Computed values

PET-OMat-S+D3(BJ) (machine-learned potential) predicts that HP1-silicon(IV) sulfide (uniaxially strained by +2.4% along [010]) (remark: without LO-TO splitting) has a highest Γ-point phonon frequency of 592 cm⁻¹. When unstrained SiS2 (bulk chain structure of edge-sharing tetrahedra, Ibam) is measured, the highest zone-centre phonon is 630 cm⁻¹ (Raman).

MACE-MPA-0 (machine-learned potential) gives TaAlRu4 (F-43m) a softest optical mode frequency at q = 0 (negative if unstable) of -92.41 cm⁻¹.

PBEsol predicts that Ga7P3As3Sb (R3m) (uniaxially strained by +2.4% along [0001]) (remark: without LO-TO splitting) has a highest Γ-point phonon frequency of 353 cm⁻¹.

HISS gives MoPdGe (P-62m) (on the lattice of TiPdGe) a calculated bandgap of 0.00 eV.

LDA predicts that ZrTiHf2O8 (C222) has a calculated lowest direct band-gap energy E_dir of 2.907 eV.

HISS predicts that LaCoPoO6 (P312) (under biaxial strain of +3% in the (0001) plane) has a calculated lowest direct band-gap energy E_dir of 3.647 eV.

LDA predicts that Ru4As6BiP (Cm) (remark: doubtful: the gap is so narrow that the bands may be inverted) has an electron band mass of 0.78 m_e.

AM05 predicts that MgTl2SiTe4 (I-42m) (uniaxially strained by +1.5% along [100]) has a strain energy of 0.486 meV atom⁻¹ and an axial stress under uniaxial loading (tensile positive) of 0.337 GPa.

PBEsol predicts that Ba2LiMgAu4Zn4 (C2/m) has a DOS within ~0.4 eV of E_F of 0.443 states/eV per atom, a G_VRH of 21.00 GPa, a Young's modulus (Voigt–Reuss–Hill average) of 56.36 GPa, a Voigt-Reuss-Hill Poisson ratio ν_VRH of 0.342, a polycrystalline longitudinal elastic wave velocity v_l of 3.173 km/s and a S-wave velocity of the polycrystalline material of 1.554 km/s.

HISS+SOC predicts that Hf4S5Te3 (Pm) (remark: doubtful) has a calculated lowest direct band-gap energy E_dir of 0.569 eV.

r2SCAN predicts that ordered In0.5Al0.5N (R-3m) has a calculated lowest direct band-gap energy E_dir of 2.919 eV. When In0.5Al0.5N (alloy, wurtzite, P63mc) is measured, the optical gap is 2.56 eV (film, sputtered on sapphire, degenerate n-type 10^20-10^21 cm-3, Burstein-Moss shifted).

r2SCAN+rVV10 gives Ag2O (Fm-3m) an average volume per atom of 15.2 Å³/atom. As measured, Ag2O (Pn-3m) has a volume of 17.50 Å³/atom (diffraction).

PBEsol predicts that B2PSb (Pmc21) has a calculated bandgap of 0.21 eV.

PBEsol gives chalcostibite copper antimony disulphide (under uniaxial strain of +3% in the [100] direction, other dimensions fixed) a strain energy of 6.046 meV atom⁻¹ and an axial stress under uniaxial loading (tensile positive) of 3.143 GPa.

HLE16 predicts that ZrTiGe2O8 (Immm) (at 2.5 gigapascals) has a calculated bandgap of 1.67 eV.

sX-LDA predicts that FeWF6 (Fm-3m) has a net spin moment of 0.25 μB/atom.

r2SCAN gives ordered Mg3Al0.5In0.5 (P4/mmm) a density of 2.795 g/cm3, an average distance from each atom to its closest neighbor of 3.080 angstrom, a lattice parameter along the a axis of 4.402 angstrom, a lattice constant c of 8.819 angstrom and a ⟨d⟩ from the In site to its 12 NNs of 3.146 angstrom.

r2SCAN predicts that MoTi2Al (Fm-3m) (at the lattice parameters of MoMn2Al) has an average distance from each atom to its closest neighbor of 2.659 angstrom and a ⟨d⟩ from the Ti site to its 8 NNs of 2.659 angstrom.

r2SCAN0 predicts that Ca3Ga2As4 (C2/c) (on the lattice of Ca3Ga2P4) has a calculated lowest direct band-gap energy E_dir of 2.261 eV.

r2SCAN predicts that TaSiCSn (R3m) has a density of 8.145 g/cm3, an average distance from each atom to its closest neighbor of 2.090 angstrom, a lattice parameter along the a axis of 3.250 angstrom, a lattice constant c of 22.72 angstrom and a ⟨d⟩ from the Ta site to its 4 NNs of 2.723 angstrom.

r2SCAN predicts that Mg2InHf3Ir6 (Immm) has a density of 15.70 g/cm3, an average distance from each atom to its closest neighbor of 2.749 angstrom, a lattice parameter along the a axis of 4.417 angstrom, a b lattice parameter of 6.691 angstrom, a lattice constant c of 13.26 angstrom and an average distance from Mg to its 8 nearest neighbors of 2.756 angstrom.

PBEsol gives rhombohedral bismuth iron oxide (under biaxial strain of +1% in the (10-10) plane) a largest local magnetic moment (spin contribution) of 3.530 μB, a strain energy of 0.931 meV atom⁻¹ and a direction-averaged in-plane stress σ_ip (positive for tension) of 1.186 GPa. In experiments on unstrained BiFeO3 (perovskite, R3c), the ordered moment is 3.7 μB (for Fe, neutron diffraction).

optPBE-vdW predicts that InN (F-43m) has an average volume per atom of 16.3 Å³/atom. Experimentally, InN (P63mc) has a volume of 15.39 Å³/atom (diffraction).

PBEsol gives CaBr2Cl2 (P-1) a direction-averaged optical dielectric constant of 4.084 and a directionally averaged long-wavelength refractive index of 2.021.